According to PET-MAD-S 1.6 (machine-learned potential), GaAlBN3 (P3m1) has a lowest optical phonon at the zone centre (negative if imaginary) of 91.55 cm⁻¹.
According to TPSS, ZrVN2 (P-6m2) (remark: doubtful) has a mean Fermi velocity of 2.971 10⁵ m/s.
According to RPBE, Fe₂BiLaO₆ (R32, #155) (pressurized to 2.5 GPa) has a density of states within about 0.2 eV of the Fermi level of 0.499 states/eV per atom, a spin polarisation near the Fermi level of -60.11 % and a largest spin moment on one atom of 2.793 μB.
According to MACE-MPA-0 (machine-learned potential), ordered Ta₀.₅Nb₀.₅Se₄ (P422, #89) (remark: without LO-TO splitting) has a highest zone-center phonon frequency of 214 cm⁻¹.
At the HSE06@PBE level, Ba2BiTaO6 (Pmm2) (+4.5% biaxial strain in the (100) plane) shows a calculated band gap of 3.0 eV. When Ba2BiTaO6 (R-3) is measured, the band gap is 3.2 eV (film, 40 nm, optical absorption).
According to HSE06, a sheet of VReS4 has a calculated smallest direct gap of 1.879 eV.
According to optB88-vdW, NbTiCrN₃ (P3m1, #156) has a net magnetic moment of 0.4 μB per atom.
According to PET-MAD-S 1.6 (machine-learned potential), GeSi3C4 (Cm) has a volume of 11 Å³ per atom.
According to HSE06@PBE, Be₂CsBO₃F₂ (R32, #155) has a calculated band gap of 7.7 eV. When it is measured, the optical gap is 8.23 eV (UV absorption edge).
At the PBEsol level, FeGe₂ (Fmmm, #69) (strained +3% in shear between [100] and [001]) shows a mean distance to the nearest neighbour of 2.479 Å, a shortest distance from Ge to its first shell of neighbours of 2.488 Å and a longest distance from Ge to its first shell of neighbours of 3.118 Å.
According to PBEsol, NbBiK₂O₆ (Pmm2, #25) has a lowest optical phonon at the zone centre (negative if imaginary) of -171.6 cm⁻¹.
According to PET-MAD-S 1.6 (machine-learned potential), SnGeBi₂Te₅ (Cm, #8) (under uniaxial strain of +1.2% in the [100] direction) has an energy relative to the unstrained cell of 0.681 meV/atom and a uniaxial stress, positive in tension of 0.541 GPa.